Computed values

According to LDA, red copper oxide (Cu2O) [Pn-3m, cubic] has an isotropic shear modulus μ (Hill approximation) of 2.05 GPa, an aggregate Young's modulus Y (VRH) of 6.12 GPa, a single-crystal elastic constant C11 of 150.7 GPa, a single-crystal elastic constant C12 of 135.4 GPa and a single-crystal elastic constant C44 of 0.48 GPa. In experiments on it, the shear modulus is 10.3 GPa (single crystal, ultrasonic), the Young's modulus is 30.1 GPa, the C11 is 121 GPa (cuprite, simple cubic, quoted earlier experiment), the C12 is 105 GPa (cuprite, simple cubic, quoted earlier experiment) and the C44 is 12.14 GPa (293 K, ultrasonic pulse echo).
At the HSE06@PBE level, rock salt calcium monotelluride [Fm-3m, cubic] (uniaxial strain ε = -2% along [001]) shows a computed band gap of 2.27 eV. When unstrained CaTe (Fm-3m) is measured, the optical gap is 4.1 eV.
At the PBE+U level, Fe1 Mn2 Na3 O6 [P-1, triclinic] shows a largest atomic spin magnetic moment of 4.270 μB.
According to PET-OMat-S (machine-learned potential), tetragonal SrC2 [I4/mmm] (+2% uniaxial strain along [001]) has a softest optical mode frequency at q = 0 (negative if unstable) of 178.4 cm⁻¹.
According to SevenNet-l3i5 (machine-learned potential), NaLaHf2O6 [I-42m] has a softest optical mode frequency at q = 0 (negative if unstable) of -118.4 cm⁻¹.
At the WC level, a two-dimensional structure of Bi1 Br6 V1 (uniaxial strain ε_xx = +2%, x ∥ shortest lattice vector) shows a net magnetization of 0.25 Bohr magnetons per atom.
According to PBEsol, lanthanum yttriate (LaYO3) [C2/m, monoclinic] ((001) in-plane biaxial strain of -3%, no out-of-plane cell relaxation) has a directionally averaged hole effective mass (harmonic mean) of 1.963 m_e, an energy difference ΔE with respect to the unstrained lattice of 30.46 meV per atom and a half-trace of the in-plane stress tensor (compression negative) of -11.44 GPa.
According to PBE+D3(BJ), InSbSe2Te [R3m] (-2% biaxial strain in the (0001) plane) has a softest optical mode frequency at q = 0 (negative if unstable) of 43.67 cm⁻¹.
According to B3PW91, germanium disulphide (GeS2) [P42/nmc, tetragonal] has a computed E_g^dir of 2.670 eV.
According to PBEsol, ScIn3Al2N6 [P3m1] has a directionally averaged hole effective mass (harmonic mean) of 0.550 m_e.
According to PBE, Ni3 O6 S1 [R3, rhombohedral] (+0.75% (0001) biaxial strain) (remark: not the ground state) has a largest atomic spin magnetic moment of 1.579 μB, an energy difference ΔE with respect to the unstrained lattice of 1.223 meV per atom and a half-trace of the in-plane stress tensor (compression negative) of 2.662 GPa.
According to PBE, Hf1 O4 Sn1 [P-421m, tetragonal] (remark: without LO-TO splitting) has an ω_max(Γ) of 748 cm⁻¹.
At the LDA level, Se1 Te1 W1 [P-3m1, trigonal] shows an atomic volume of 21.7 A^3/atom.
According to RPBE, hexagonal close-packed elemental lithium (applied [11-20]–[1-100] shear of +3.6%) has a near-Fermi-level density of states (DOS, window half-width ≈ 0.2 eV) of 0.487 states/eV per atom, a Fermi-surface average of v_F of 7.721 10⁵ m/s, an energy difference ΔE with respect to the unstrained lattice of 0.661 meV per atom and a shear stress σ_s of 0.241 GPa.
According to PW91, Na2FeO3 [Cmc21] (-0.5% biaxial strain in the (001) plane) has a directionally averaged hole effective mass (harmonic mean) of 1.979 m_e and a largest atomic spin magnetic moment of 2.653 μB.
According to PBE, lanthanum monoarsenide (LaAs) [P63/mmc, hexagonal] (starting from the NiAs-type structure) has an isotropic shear modulus μ (Hill approximation) of 32.72 GPa, an aggregate Young's modulus Y (VRH) of 83.33 GPa and a ΔE relative to the B1 phase of 201.8 meV per atom.
According to PBEsol, NaCl-type stannous selenide (uniaxial strain ε = -1.5% along [001]) has a theoretical density of 6.354 g/cc, a mean nearest-neighbour distance of 2.924 Å, a shortest Sn nearest-neighbour distance of 2.924 Å, a maximum first-shell bond length around tin of 2.972 Å and an avg. transverse strain ε_T of 0.106 %. In the lab, unstrained SnSe (orthorhombic, Pnma) shows a density of 6.18 g/cm³.
At the PW91 level, Cd1 Co1 O3 [P4/mmm, tetragonal] (P4/mmm starting geometry) shows a net magnetization of 0.48 Bohr magnetons per atom.
At the MS2 level, HfPtS4 [P2/m] (-0.75% biaxial strain in the (100) plane) shows a computed band gap of 1.03 eV.
According to PBE, Hf1 O6 Pb2 Sn1 [R3m, rhombohedral] (uniaxial strain ε = -4.5% along [11-20]) has an avg. transverse strain ε_T of 1.440 %.
According to PET-OMAD-S (machine-learned potential), TiTaW2Mo4 [P4/mmm] has a single-crystal elastic constant C44 of 66.85 GPa.
At the MACE-MPA-0+D3(BJ) (machine-learned potential) level, Bi2 S1 Sb2 Te5 [C2/m, monoclinic] shows a softest optical mode frequency at q = 0 (negative if unstable) of 37.63 cm⁻¹.
At the bond-order (force field) level, ordered Cd0.5Zn0.5Te [P-4m2, tetragonal] shows an atomic volume of 30.6 A^3/atom.
According to PBEsol, alpha-elemental tin [Fd-3m, cubic] (+1.6% strain along [001], no Poisson relaxation) has a softest optical mode frequency at q = 0 (negative if unstable) of 178.6 cm⁻¹.